Simulation summary

Crystal & Symmetry & Case & lab value & Method & Remark & Result \\
\hline
rhombohedral Al$_{6}$GaN$_{7}$ & R3m & - & - & r2SCAN+D3(BJ) & - & theoretical E$_{g}$ (direct) 3.824 eV \\
CuPt-ordered GaAlAs$_{2}$ & - & - & - & PET-OMat-S (machine-learned potential) & - & energy per atom referenced to the P$\bar{4}$m2 atomic arrangement -0.586 meV atom⁻¹ \\
orthorhombic GaIn$_{2}$Sb$_{2}$As & Imm2 & - & - & PBE & doubtful: it includes the strain energy of another functional's geometry & heat of formation -0.15 eV/atom \\
orthorhombic lead selenide (PbSe) & Cmcm & - & PbSe (phase not stated): band gap = 0.26 eV (direct, at L point) & LDA & - & theoretical band gap 0.60 eV \\
orthorhombic NbTaAsP & Imm2 & biaxially strained by +2.4% in the (001) plane & - & PBE & - & average volume per atom 17.2 Å^3/atom \\
rock-salt zirconium monosulfide & Fm$\bar{3}$m & - & - & PBE & - & C$_{44}$ 27.51 GPa \\
tetragonal ordered Ba0.5Ca0.5TiO3 & #123 & external pressure of 12 GPa & - & MACE-MPA-0 (machine-learned potential) & - & average volume per atom 11.7 Å^3/atom \\
GeBi2Se2Te2 & - & sheet, -2% uniaxial strain in its plane, at right angles to a shortest lattice vector & - & PBE & doubtful: the gap is so narrow that the bands may be crossed or inverted & theoretical E$_{g}$ (direct) 0.266 eV \\
body-centered cubic molybdenum & - & at p = 4.5 GPa & Mo (cubic, Im-3m) at ambient pressure: melting point = 2617 °C, or 2890 K & r2SCAN & - & electronic DOS in a window of about ±0.2 eV centered on the Fermi energy 0.560 states/eV per atom; average v$_{F}$ 8.514 10⁵ m/s; melting temperature 2997 K \\
monoclinic Ge$_{11}$Si & Cm & - & - & GFN1-xTB (tight binding) & - & bulk modulus B$_{0}$ 68 GPa \\
NaCl-type sodium bromide & - & at p = 3 GPa & - & LDA+SOC & - & hole effective mass (harmonic mean over directions) 0.792 m0 \\
hexagonal MoNbN$_{2}$ & P$\bar{6}$m2 & biaxially strained by -1% in the (0001) plane & - & PBE & - & electronic DOS in a window of about ±0.2 eV centered on the Fermi energy 0.487 states/eV per atom; average v$_{F}$ 3.727 10⁵ m/s; ΔE vs. the undeformed cell 4.304 meV atom⁻¹; direction-averaged in-plane stress σ$_{ip}$ (positive for tension) -6.693 GPa \\
monoclinic Mo$_{4}$Se$_{3}$Te$_{5}$ & Pm & biaxially strained by -3% in the (001) plane & - & rev-vdW-DF2 & - & average volume per atom 22.4 Å^3/atom \\
tetragonal Ni$_{4}$Mo & I4/m & - & volume = 11.66 Å³/atom (diffraction) & PET-OMat-S (machine-learned potential) & - & average volume per atom 11.6 Å^3/atom \\
baddeleyite-type NbNO & P2$_{1}$/c & under biaxial strain of +3% in the (001) plane, other dimensions fixed & - & PBEsol & - & ΔE vs. the undeformed cell 33.62 meV atom⁻¹; direction-averaged in-plane stress σ$_{ip}$ (positive for tension) 16.10 GPa \\
tetragonal ZnSnO$_{2}$ & P4/nmm & - & - & PBE0@PBE & - & theoretical E$_{g}$ (direct) 2.735 eV \\